Calculated properties

| crystal | space group | system | method | remark | result | measured |
|---|---|---|---|---|---|---|
| trigonal Cu4NaO4 | P-3m1, no. 164 | - | DFT (PBE) | doubtful | density of states within about 0.4 eV of the Fermi level 0.709 states/eV per atom | - |
| trigonal ordered Hf1.5Ti0.5SiC3 | P31m, no. 157 | B replacing Si (BSi), 1 out of 6 | DFT-LDA | - | lattice constant a 6.204 Å; lattice constant c 4.585 Å; mean distance from the doped site to its 4 nearest neighbours 2.033 Å; change in volume per atom 0.174 % | - |
| trigonal ordered Cd0.5Hg0.5S(11-20) surface | P3m1, no. 156 | 6.2 Å thin film | DFT (PBEsol) | - | ionization energy 5.95 eV | - |
| rhombohedral BBe2CsF2O3 | R32, no. 155 | Ge replacing B (GeB), 1 out of 4 | HSE06@PBE | - | calculated widest gap near the Fermi level 3.332 eV; calculated gap between filled and empty levels 2.239 eV; net spin moment of the cell 1 μB; largest spin moment on one atom 0.192 μB | undoped BBe2CsF2O3 (R32): optical gap 8.23 eV (UV absorption edge) |
| tetragonal Bi2O7Ru2 | I4_1/amd, no. 141 | neutral Bi antisite on the Ru site (BiRu), simulation box of 44 atoms | r2SCAN meta-GGA | - | mean outward shift of the defect site's first shell of neighbours 0.237 Å; largest shift of a host atom 0.313 Å | - |
| Br3I3Na2Re | - | nanosheet | HSE06 hybrid DFT | - | calculated band gap 2.54 eV | - |
| orthorhombic GaNi2Sb(100) surface | Pmn2_1, no. 31 | 3.7 Å thin film | DFT (PBEsol) | - | mean distance to the nearest neighbour 2.395 Å; distance between the film's outermost nuclei 2.995 Å; shortest distance between two atoms 2.360 Å | - |
| LiTiO2 | P4/mmm | (110) surface, 8.4 Å film | DFT (PBEsol) | - | work function 2.45 eV | - |
| rhombohedral Bi2MnTe4 | R-3m, no. 166 | nanosheet, 1 ML | DFT-LDA | doubtful: it includes the strain energy of another functional's geometry | formation energy -0.08 eV/atom | - |
| rhombohedral CNZr2 | R-3m, no. 166 | O replacing N (ON), 1 out of 7 | r2SCAN meta-GGA | - | substitution energy -1.91 eV | - |
| orthorhombic S5Ta2 | Pmmn, no. 59 | - | DFT (PBEsol) | doubtful | lattice constant a 4.575 Å; lattice constant b 14.59 Å; lattice constant c 5.578 Å | - |
| Se8Sn3Ta | - | Nb replacing Sn (NbSn) (site 1 of 2) in a sheet, 1 out of 6 | r2SCAN meta-GGA | - | density of states within about 0.4 eV of the Fermi level 0.282 states/eV per atom | - |
| rhombohedral CN3Zr4 | R-3m, no. 166 | Nb replacing Zr (NbZr) (next to 3 C and 3 N), 1 out of 16 | DFT (PBE) | - | lattice constant a 3.264 Å; lattice constant c 32.03 Å; mean distance from the doped site to its 6 nearest neighbours 2.292 Å; change in volume per atom -0.799 % | - |
| orthorhombic Li7Sn2(110) surface | Cmmm, no. 65 | 11.9 Å thin film | DFT (PBE) | - | work function 3.37 eV | - |
| orthorhombic O5Ta2(010) surface | Pmmn, no. 59 | 19.5 Å thin film | rev-vdW-DF2 | - | calculated smallest direct gap 1.994 eV | bulk O5Ta2 (Amm2): band gap 4.0 eV (powder, diffuse reflectance) |
| tetragonal C3Si | P-4m2, no. 115 | neutral missing C atom (VC) (next to 2 C and 2 Si), in-plane strain: +1% biaxial, plane: (001), cell size: 32 atoms, μ_Si at the Si-rich limit | DFT (PBEsol) | - | formation energy 1.67 eV | - |
| Rb2Pd3Se4 | Fddd | (010) surface, 5.5 Å film | DFT (PBE) | - | work function 3.46 eV | - |
| triclinic Ag2AuC6N6Rb3 | P-1, no. 2 | - | DFT (PBE) | - | density 2.769 g/cm³; mean distance to the nearest neighbour 1.627 Å; lattice constant a 7.994 Å; lattice constant b 8.005 Å; lattice constant c 9.970 Å; mean distance from Au to its 2 nearest neighbours 1.976 Å | - |
| monoclinic HfO10SnW2 | Cm, no. 8 | - | DFT (PBE) | - | mean distance from Sn to its 5 nearest neighbours 2.045 Å; mean distance from Hf to its 5 nearest neighbours 2.074 Å | - |
| CGeSi6 | P3m1 | (11-20) surface, 3.7 Å film | DFT (PBEsol) | doubtful: it includes the strain energy of another functional's geometry | surface energy 0.80 J/m2 | - |
| M'-O4TaY(010) surface | P2/c, no. 13 | 11.1 Å thin film | DFT (PBE) | - | electron affinity 3.43 eV | - |
| trigonal NTa2(10-10) surface | P-31m, no. 162 | 9.1 Å thin film | DFT (PBEsol) | - | density of states within about 0.2 eV of the Fermi level 0.675 states/eV per atom | - |
| wurtzite MgSe | - | - | DFT (PBEsol) | - | calculated band gap 2.52 eV | MgSe (zinc blende, F-43m): band gap 4.05 eV (300 K) |
| β-SiZr | - | - | r2SCAN meta-GGA | - | density of states within about 0.4 eV of the Fermi level 0.321 states/eV per atom | - |